Calculated properties

According to PBEsol, CaYB2O6 in R-3 has a volume of 12 Å³ per atom. According to r2SCAN, D03-ordered Fe3Al (uniaxially strained by -2.4% along [111]) (remark: doubtful) has a volume of 12 Å³ per atom. According to r2SCAN, LuNbSe4 in C2/c (under biaxial strain of -0.5% in the (001) plane) has a volume of 24 Å³ per atom. According to HSE06, TiNb6C2N5 in Imm2 has a volume of 11 Å³ per atom. At the r2SCAN level, Ni8As2P in C2/m shows a volume of 11 Å³ per atom. According to PBEsol, L12-ordered Fe3Pt (under biaxial strain of +1% in the (111) plane) has a volume of 13 Å³ per atom. When unstrained Fe3Pt (Pm-3m) is measured, the volume is 12.97 Å³/atom (diffraction). At the PBEsol level, Cd2ZnSSe2 in Cmc21 shows a volume of 25 Å³ per atom. At the r2SCAN level, HgZn6Te7 in I-4m2 shows a volume of 30 Å³ per atom. According to PBEsol, MgCu8 in I4/mmm has a volume of 12 Å³ per atom. At the LDA level, antiperovskite Sc3InN (at 6 GPa) shows a volume of 16 Å³ per atom. When Sc3InN (Pm-3m) at ambient pressure is measured, the volume is 17.60 Å³/atom (diffraction). According to r2SCAN, Na3ClI2 in Imm2 has a volume of 38 Å³ per atom. According to r2SCAN, LaZnGe in P63/mmc has a volume of 23 Å³ per atom. At the HSE06 level, CdRuNi2C in P4/mmm (uniaxially strained by +3% along [100]) shows a volume of 12 Å³ per atom. According to r2SCAN+rVV10, IrCuO4 in Cmmm has a volume of 10 Å³ per atom. According to MACE-MPA-0 (machine-learned potential), Mn2Li3Au3 in Pmmm (remark: not the ground state) has a volume of 16 Å³ per atom. At the HSE06 level, NaS in Cmce shows a volume of 23 Å³ per atom. In the lab, NaS (R-3m) shows a volume of 26.23 Å³/atom (diffraction). According to r2SCAN+rVV10, Sr4RhAg3 in R-3m has a volume of 27 Å³ per atom. According to rVV10, ZnHg3P8 in C2/m (+0.75% biaxial strain in the (100) plane) (remark: doubtful: a label or description may not fit the structure that was computed) has a volume of 22 Å³ per atom. At the PBEsol level, BeHg3SeTe3 in Amm2 (at 3 GPa) shows a volume of 28 Å³ per atom. At the PBEsol level, LaIrAs in I41md (uniaxially strained by -4.5% along [100]) shows a volume of 21 Å³ per atom. At the SevenNet-l3i5 (machine-learned potential) level, Mn3B4 in Immm shows a volume of 8 Å³ per atom. Experiment gives it a volume of 8.24 Å³/atom (diffraction). At the PET-OMat-S (machine-learned potential) level, NiPd2Co in I4/mmm shows a volume of 13 Å³ per atom. At the HSE06+D3 level, HgN3 in P21/c shows a volume of 17 Å³ per atom. According to rev-vdW-DF2, YNiPb in P63/mmc has a volume of 21 Å³ per atom.